At the PBEsol level, Ag4Te4Ti [I-42m] (biaxial ε_∥ = -4.5%, (110) plane) (remark: doubtful) shows an average ε_∞ of 11.79 and a direction-averaged n(0) of 3.433. Experiment gives unstrained HfPdSn (F-43m) a volume of 20.83 Å³/atom (diffraction). At the PBEsol level, half-Heusler HfPdSn [F-43m] (biaxial ε_∥ = +1.2%, (111) plane) shows a volume of 21.1 A^3/atom. At the r2SCAN level, CuInSn [P42/mmc] shows a mean density of states in a window of roughly ±0.4 eV centred on E_F of 0.317 states/eV per atom. At the r2SCAN level, AlMg3Rh4 [P4/mmm] shows a ρ_ph(300 K) in the ab plane of 4.259 μΩ·cm, a c-axis ρ_e-ph at 300 K of 6.221 μΩ·cm, a λ_ep of 0.165 and an electron mean free path at 300 K of 21.14 nm. At the r2SCAN level, CsH2KS2 [Pm] (+2% biaxial strain in (100), no Poisson relaxation) (remark: without LO-TO splitting) shows a maximum zone-center phonon frequency (no LO-TO splitting) of 2660 cm-1. According to PBEsol, Al2BGaN4 [I-4] has an a of 4.234 Å, a c lattice constant of 8.376 Å, a ρ of 4.214 g cm⁻³, an average nearest-neighbor distance of 1.726 Å, a shortest center-to-vertex distance in the B coordination polyhedron of 1.616 Å and a first-shell B bond distance (max.) of 1.616 Å. According to HSE06, MoRh [P4/mmm] has a volume of 14.2 A^3/atom. At the r2SCAN level, cobalt disilicide [I4/mcm] (at 6 gigapascals) (remark: without LO-TO splitting) shows a maximum zone-center phonon frequency (no LO-TO splitting) of 464 cm-1. At the r2SCAN level, Mg5O6Zn [P-4m2] shows a volume of 14.4 A^3/atom. According to r2SCAN, AgBaBr3 [C2/m] has an average ε_∞ of 3.450 and a direction-averaged n(0) of 1.857. At the PET-OMAD-S (machine-learned potential) level, Pb3S2Se4Sn3 [C2] shows a G_H of 22.84 GPa, a modulus of elasticity (Hill average) of 59.55 GPa, a Γ-point frequency of the computational cell's topmost phonon branch of 192.6 cm-1, a Poisson's ratio (Voigt–Reuss–Hill average) of 0.304, a polycrystalline P-wave velocity of 3.376 km/s and a polycrystalline transverse sound velocity of 1.792 km/s. Experimentally, unstrained BaO3Sb (breathing-distorted cubic perovskite, Fm-3m) has a highest zone-centre phonon of 672 cm⁻¹ (powder, Raman scattering). At the SevenNet-0 (machine-learned potential) level, BaO3Sb [R-3] (biaxial ε_∥ = -0.75%, (11-20) plane) (remark: without LO-TO splitting) shows a maximum zone-center phonon frequency (no LO-TO splitting) of 429 cm-1. According to r2SCAN, Cu2GeS3TeZn [Cm] (+3% [001]/[010] shear strain) has a minimum optical phonon frequency ω_min at the Γ point (imaginary modes negative) of 71.32 cm-1. According to rev-vdW-DF2, TlAs [P4/nmm] has an average Fermi velocity of 5.943 10⁵ m/s. When unstrained HfO2 (P21/c) is measured, the volume is 11.53 Å³/atom (diffraction). According to PET-OMat-S (machine-learned potential), m-hafnium oxide (biaxial ε_∥ = +1%, (010) plane) has a volume of 11.8 A^3/atom. At the PBEsol level, Al3GaP2As2 [Amm2] (-0.8% uniaxial strain along [100]) shows a volume of 21.5 A^3/atom. At the HSE06 level, AgNi5 [Pmmm] (keeping the AgCu5 lattice) shows a net magnetic moment μ of 0.76 μB/atom. According to LDA, S3SeSn2 [P-3m1] (remark: doubtful: it includes the strain energy of another functional's geometry) has a formation energy of -0.46 eV/atom. According to PBEsol, Ca3InO [Pm-3m] (at 2 gigapascals) has a calculated band gap E_g of 0.00 eV. According to r2SCAN+SOC, Au3Al [P4/mmm] has a formation energy of -0.18 eV/atom. At the r2SCAN+rVV10 level, strontium plumbate [C2/m] shows an average electron effective mass of 0.33 m_e. According to r2SCAN, InNiSb [F-43m] has an electron-phonon resistivity at 300 K of 11.7 μΩ·cm. At the PBEsol+SOC level, Hf2NZr [Immm] shows a calculated band gap E_g of 0.00 eV. At the PBE0 level, AtBiS [P21/m] shows a calculated band gap E_g of 2.52 eV. When Y2Si2O7 (P21/m) is measured, the volume is 12.79 Å³/atom (diffraction). According to r2SCAN+D3(BJ)-ATM, yttrium disilicate [P21/m] has a volume of 12.8 A^3/atom. According to rVV10, Ir2PtCuAl4 [C222] has a formation energy of -0.76 eV/atom. At the r2SCAN level, barium orthoplumbate [Pbam] shows a minimum optical phonon frequency ω_min at the Γ point (imaginary modes negative) of 57.95 cm-1. According to r2SCAN, AgCl6IrK2 [P-3m1] has a volume of 27.8 A^3/atom. According to HSE06, paramontroseite vanadium dioxide [Pnma] (biaxial ε_∥ = +1%, (001) plane) has a net magnetic moment μ of 0.33 μB/atom. At the B1WC level, Br2CsIn [R-3m] (biaxial ε_∥ = +1.5%, (0001) plane) shows a volume of 40.7 A^3/atom. At the HSE06 level, TaW [Cmmm] shows a calculated band gap E_g of 0.00 eV. At the PET-OMAD-S (machine-learned potential) level, Zn4S3Te [R3m] (-3% uniaxial strain along [0001]) shows a strain energy of 6.368 meV atom⁻¹ and a uniaxial stress (+ tensile, − compressive) of -3.195 GPa.